Within DFT (r2SCAN), SrMgCl<sub>4</sub> (space group I4<sub>1</sub>/a, No. 88) is found to have a volume of 26 Å^3/atom.
Within DFT (r2SCAN), Ba3InRu2O9 (space group P63/mmc) is found to have an incompressibility of 134 GPa.
Within r2SCAN+U with the gap of HSE06, with independent particles, FeIn<sub>3</sub>Ti<sub>2</sub>O<sub>10</sub> (space group P2<sub>1</sub>, No. 4) is found to have a k<sub>film</sub>(248 nm) of 0.91 and a n<sub>film</sub>(248 nm) of 2.93.
Within a fit to the RPA's screening (on r2SCAN's bands), K<sub>2</sub>SeS<sub>2</sub> (space group Cmc2<sub>1</sub>, No. 36) is found to have a screening parameter of 1.19 Å⁻¹.
Ba<sub>2</sub>Sc<sub>2</sub>(B<sub>2</sub>O<sub>5</sub>)(BO<sub>3</sub>)<sub>2</sub> (space group C2/c, No. 15) was studied in HSE06, with r2SCAN's spin-orbit correction, where its calculated photodiode band gap equals 5.32 eV.
Within r2SCAN+U, Ag<sub>2</sub>CuGaO<sub>4</sub> (space group P2/m, No. 10) is found to have a largest atom-resolved magnetic moment of 0.94 Bohr magnetons, a saturation magnetisation μ_0M_s of 0.00 T and a min(E<sub>non</sub>-FM) − E<sub>FM</sub> of -34 meV per magnetic atom.
The (01-13) surface of Y5N4 (space group P-3m1) was studied in DFT (r2SCAN), where its E<sub>surf</sub> equals 1.0 J/m2.
KCu<sub>2</sub>VS<sub>4</sub> (space group Ama2, No. 40) was studied in r2SCAN+rVV10, where its calculated minimum direct band gap equals 1.33 eV.
Pb<sub>4</sub>TiO<sub>6</sub>(111) (space group Cc, No. 9) was studied in DFT (r2SCAN), where its E<sub>surf</sub> equals 0.2 J/m2.
In the lab, Ca3WO6 (P21/c) shows a static permittivity of 15.3 (polycrystal, microwave dielectric measurement). Within hybrid DFT (HSE06), Ca<sub>3</sub>WO<sub>6</sub> (space group R-3, No. 148) is found to have a static k value of 14.
Sb<sub>2</sub>Te<sub>2</sub>S (space group R-3m, No. 166) was studied in r2SCAN+D4, where its crystal density equals 5.84 g/cm^3 and its decomposition energy ΔE<sub>d</sub> (compound minus competing phases) equals 3 meV per atom.
Within Meep, on r2SCAN with the gap of G0W0@r2SCAN, chalcopyrite MgSiP<sub>2</sub> (gap: G0W0, wavelength: 193, period: 100, width: 30, height: 150) is found to have an ER of the wire-grid polarizer (WGP) at 193 nm of 26.1 dB and a pass-axis transmittance of the wire grid at 193 nm of 34 %.